crystal & symmetry & system & method & remark & result & expt. \\
\hline
In2SbAsS6 & Pmn2_1 & - & DFT-r2SCAN & - & calculated Eg^dir 1.520 eV & - \\
RbLaIn2I6 & R3 & - & r²SCAN+SOC & - & atomic volume 50 Å^3/atom & - \\
Ca2La4Mn2ON & I4/mmm & - & PET-OMat-S (machine-learned potential) & - & atomic volume 26 Å^3/atom & - \\
H4CrO2Br2 & C2/m & - & DFT-PBEsol & - & mass density 2.921 g/cm3; average nearest-neighbour interatomic distance 1.381 Å; cell parameter a 9.217 Å; b 8.421 Å; c-axis length 3.984 Å; conventional unit cell angle β 114.3 deg & - \\
CdAlSbSe & R3m & -2% biaxial strain in the (0001) plane & DFT-PBEsol & without LO-TO splitting & ω_max(Γ) 344 cm⁻¹ & - \\
ScZn2SbO6 & R3 & - & MACE-MPA-0 (machine-learned potential) & without LO-TO splitting & ω_max(Γ) 691 cm⁻¹ & - \\
Ba2ScBiO6 & R-3 & (0001) in-plane biaxial strain of -2% & M05-2X & doubtful: the cell's symmetry or starting geometry may have kept it from a lower structure & calculated bandgap energy 7.2 eV & - \\
Cd2HgZnTe4 & Pm & - & Stillinger-Weber (force field) & - & transverse elastic wave velocity in the polycrystal 1.719 km s⁻¹; ΘD (elastic) 179.6 K & - \\
Ti4ZnInO2 & P-6m2 & - & rev-vdW-DF2 & - & near-Fermi-level density of states (DOS, window half-width ≈ 0.2 eV) 0.687 states/eV per atom & - \\
K2SrSnS4 & I-42m & (001) in-plane biaxial strain of -4.5% & HLE16 & - & calculated bandgap energy 2.9 eV & - \\
HgGa4P4Se & R3m & - & AM05 & doubtful: it includes the strain energy of another functional's geometry & ΔHf -0.4 eV per atom & - \\
CdHg2S3 & P3m1 & - & DFT-HSE06 & - & calculated bandgap energy 0.9 eV & - \\
TaMoCo2 & Pmmm & - & DFT-PBEsol & - & electron-phonon resistivity at 300 K 16 μΩ-cm & - \\
chalcopyrite silver aluminum telluride & - & (110) in-plane biaxial strain of -0.8% & DFT-PBEsol & - & energy relative to the unstrained structure 0.951 meV per atom; avg. in-plane stress (+ = tension) -0.637 GPa & - \\
hexagonal diamond Si & P63/mmc & - & HSE12 & - & calculated Eg^dir 2.032 eV & Si (diamond, Fd-3m): smallest direct gap 3.35 eV (0 K, at zone centre) \\
Sr2IrPtCN & F222 & - & r²SCAN+SOC & - & near-Fermi-level density of states (DOS, window half-width ≈ 0.4 eV) 0.300 states/eV per atom & - \\
Zr2PtNiGe2 & R3m & - & DFT-HSE06 & - & calculated bandgap energy 1.1 eV & - \\
SrMg2P2O8 & P-3 & - & WC & - & ΔHf -2.8 eV per atom & - \\
Ta6RuCo & Pm-3 & - & PET-OMat-S (machine-learned potential) & - & longitudinal wave speed cL in a polycrystal 4.478 km s⁻¹; transverse elastic wave velocity in the polycrystal 2.208 km s⁻¹; ΘD (elastic) 287.9 K & - \\
Sc2Zr2SiGe3As4 & Fmm2 & - & PET-MAD-S 1.6 (machine-learned potential) & - & ΔHf -0.8 eV per atom & - \\
NbMoN2 & Pnnm & - & optB88-vdW & doubtful: it includes the strain energy of another functional's geometry & ΔHf -1.1 eV per atom & - \\
SrMnAs & P4/nmm & - & HSE06+D3(BJ) & not the ground state; doubtful: it relaxed to a cell whose proportions differ from the given one's by over 8%; without LO-TO splitting & ω_max(Γ) 208 cm⁻¹ & - \\
InNbS4 & P2/c & - & r²SCAN+D3(BJ)-ATM & doubtful & static dielectric constant 65 & - \\
cubic TiS2 & Fd-3m & - & DFT-HSE06 & - & atomic volume 20 Å^3/atom & TiS2 (C2/m): volume 39.12 Å³/atom (diffraction) \\